| formula | symmetry | system | method | remark | result | experimental value |
|---|---|---|---|---|---|---|
| SbAsTe3 | R3m | - | HSE06 | - | calculated Eg (direct) 0.37 eV | - |
| CoPdGe2 | Pmc2_1 | - | r2SCAN | - | bulk elastic modulus 138 GPa | - |
| Ti2CBi2 | R-3m | - | r2SCAN | - | volume per atom 21 Å³/atom | - |
| Zr3Ru4Bi | R-3m | - | r2SCAN+rVV10 | - | volumetric mass density 10.57 g cm⁻³; energy relative to competing phases 55 meV atom⁻¹; cohesive energy 6.39 eV/atom; N(EF) 0.34 per eV per atom | - |
| SrCa2WO6 | R3 | - | HSE06 | without LO-TO splitting | highest Γ-point phonon frequency 837 cm⁻¹ | - |
| Bi2HgO2S2 | P-4m2 | - | r2SCAN | - | volume per atom 20 Å³/atom | - |
| BaPt2Zn2 | I4/mmm | - | r2SCAN | - | magnetic moment per atom 0.0 μB per atom | - |
| LiCuMgSnS4 | I-4 | - | HSE06+D3 | - | volume per atom 20 Å³/atom | - |
| orthorhombic SiP2 | Pnma | - | HSE06 | - | calculated Eg (direct) 2.15 eV; volumetric mass density 2.23 g cm⁻³ | smallest direct gap = 2.26 eV (orthorhombic layered, polarisation-resolved reflectance contrast) |
| Ac4AsP3 | Pm-3m | (110) slab | r2SCAN | - | specific surface energy 0.9 J/m² | - |
| LaP | P6_3/mmc | (11-22) slab | r2SCAN | - | specific surface energy 1.0 J/m² | - |
| Y5Rh4 | Pnma | (010) slab | r2SCAN | - | adsorption energy of intact N2 (r²SCAN) -0.70 eV | - |
| Ge(CN2)2 | P-4n2 | - | HSE06 | - | calculated energy band gap 5.3 eV | - |
| Ni4AgBi5 | Cmcm | (311) surface, no spin | r2SCAN+rVV10 | - | specific surface energy 0.9 J/m² | - |
| MoP2 | Pm | - | PBEsol | - | calculated energy band gap 0.0 eV | MoP2 (orthorhombic Cmc21): band gap = 0 eV (metallic, no gap) |
| SnIrI5 | P2_1 | - | r2SCAN | - | volume per atom 43 Å³/atom | - |
| CaSb2Te4 | R-3m | temperature: 300, doping: 20 | r2SCAN with spin-orbit coupling | - | inertial (conductivity) effective mass at room temperature with 10²⁰ electrons/cm³ 0.47 m₀; maximum n-type power factor at room temperature (τ = 10 fs) 2.2 μW/(cm K²); (S²σ)_max for electron doping along the highest-PF axis (CRTA, τ = 10 fs, T = 300 K) 3.1 μW/(cm K²); hole m*_cond at p = 10²⁰ cm⁻³ and 300 K 0.57 m₀; power factor S²σ at optimal hole doping at room temperature for a relaxation time of 10 fs 3.6 μW/(cm K²); doping-optimized p-type power factor along the most favorable axis at room temperature for a 10 fs scattering time 5.0 μW/(cm K²) | - |
| Mg3Pt17Ga4 | Pmmm | - | r2SCAN | - | magnetic moment per atom 0.0 μB per atom | - |
| tephroite (Mn2SiO4) | - | - | HSE06 (on a learned potential's structures, which DFT didn't relax again where its forces were small, with any size correction from that potential's own relaxations, and in HSE06's lattice) | - | lowest barrier to long-range interstitial Cu migration with the HSE06 hybrid functional 0.83 eV | - |
| Y5CdSi6Te18 | P321 | - | RPBE | on (0001) | RPBE potential of zero charge U_PZC 0.74 V; RPBE electric double-layer capacitance 11.5 μF/cm² | - |
| Rb2Ra2Mn3TeO12 | P-3m1 | - | r2SCAN+U | - | largest atomic magnetic moment 2.55 μ_B; saturation magnetization 0.00 T; energy gain of the FM state over the most stable alternative spin configuration -98 meV per magnetic atom | - |
| ScW3N6 | P63/mcm | (11-23) surface | r2SCAN | - | specific surface energy 1.3 J/m² | - |
| Cs2AgYF6 | Fm-3m | - | r2SCAN+rVV10 | - | volumetric mass density 4.99 g cm⁻³; energy relative to competing phases 10 meV atom⁻¹; cohesive energy 4.67 eV/atom | - |
| ScHfFe4 | F-43m | - | r2SCAN | - | mean formation energy of a set of vacancies 3.27 eV | - |